DFT results

Crystal	Symmetry	System	Functional	Remark	Result	measured
GeSi2	Imm2, No. 44	-	r2SCANh	-	calculated band gap 1.16 eV	-
Ga2Al3PBi4	R3m	-	HSE06 hybrid DFT	-	calculated band gap 0.00 eV	-
CoAsO4	C2/m, No. 12	(100) in-plane biaxial strain of +1.2%	HSE06+D3(BJ)	-	calculated smallest direct gap 4.461 eV; energy relative to the unstrained cell 5.126 meV/atom; mean in-plane stress, positive in tension 6.661 GPa	-
AlBNP	P3m1, No. 156	-3% axial strain in the [1-100] direction	HSE06 hybrid DFT	-	calculated smallest direct gap 2.101 eV	-
NaAgBr2	R-3m, No. 166	-	r2SCAN meta-GGA	-	volume 25.3 Å³/atom	-
Sr2CrNbO6	C2/m, No. 12	at p = 4 GPa	HSE06 hybrid DFT	not the ground state	calculated band gap 3.21 eV	Sr2CrNbO6 (Fm-3m) at ambient pressure: band gap = 2.36 eV (diffuse reflectance)
Zn2PbO4	Cmmm, No. 65	-	SevenNet-0 (machine-learned potential)	-	shear modulus (Hill average) 41.22 GPa; Young's modulus (Hill average) 111.3 GPa; Poisson's ratio (Hill average) 0.350; longitudinal speed of sound in a polycrystal 4.962 km/s; transverse speed of sound in a polycrystal 2.386 km/s; elastic Debye temperature 338.2 K	-
Nb4SnC2P	P-6m2, No. 187	-	HSE06 hybrid DFT	-	density of states within about 0.2 eV of the Fermi level 0.348 states/eV per atom	-
Y2CuZnP2O2	P-4m2, No. 115	at the lattice parameters of Y2CuZnAs2O2	r2SCAN meta-GGA	-	mean distance to the nearest neighbour 2.339 Å; mean distance from the P site to its 4 nearest neighbours 2.439 Å	-
Pd7Ag	Fm-3m	-	EAM (force field)	without LO-TO splitting	highest zone-center phonon frequency 217 cm-1	-
VMo3	Immm, No. 71	-	HSE06 hybrid DFT	-	calculated band gap 0.00 eV	-
BN (boron nitride)	Fmm2, No. 42	-	vdW-DF3-opt2	without LO-TO splitting	highest zone-center phonon frequency 1351 cm-1	BN (hexagonal layered (h-BN), P63/mmc): highest zone-centre phonon = 1365 cm⁻¹ (powder, Raman spectroscopy)
B2 ruthenium aluminide	-	uniaxially strained by -3.6% along [001], zero transverse strain	TASK	-	resistivity times mean free path, ρλ (in the basal plane) 5.694 10⁻¹⁶ Ω m²; resistivity times mean free path, ρλ (along c) 5.046 10⁻¹⁶ Ω m²	-
PtPd5	P-6m2, No. 187	at the lattice parameters of PtAg5	r2SCAN-L	-	density of states within about 0.2 eV of the Fermi level 2.725 states/eV per atom	-
TiIrPtFe	Pmmm, No. 47	-	optB88-vdW	-	formation energy -0.64 eV/atom	-
InAl4N2As3	R3m, No. 160	-	vdW-DF-cx	-	density of states within about 0.2 eV of the Fermi level 0.087 states/eV per atom	-
CaZn7O8	P3m1, No. 156	-	SevenNet-l3i5 (machine-learned potential)	without LO-TO splitting	highest zone-center phonon frequency 517 cm-1	-
In3Al2As4Sb	R3m, No. 160	-	r2SCAN meta-GGA	-	volume 27.4 Å³/atom	-
Sc3N2	P-3m1	+0.5% biaxial strain in the (0001) plane	r2SCAN meta-GGA	-	lattice constant a 3.227 Å; lattice constant c 7.906 Å; density 3.793 g/cm³; mean distance to the nearest neighbour 2.204 Å; shortest distance from Sc to its first shell of neighbours 2.181 Å; longest distance from Sc to its first shell of neighbours 2.296 Å	-
HgSnS	P3m1	-	r2SCAN meta-GGA	-	formation energy -0.23 eV/atom	-
K2Na2SiCN4	Cm, No. 8	-	r2SCAN+D4	-	mean electronic relative permittivity 3.000; long-wavelength refractive index (mean over directions) 1.732	-
Hf3ZrO	Pm-3m, No. 221	-	HSE06 hybrid DFT	-	formation energy -1.04 eV/atom	-
CaMo2O4	Cmcm	-	DFT (PBEsol)	-	formation energy -2.02 eV/atom	-
Li2GaAlSe4	I-42m, No. 121	-	r2SCAN+D4+SOC	-	formation energy -1.13 eV/atom	-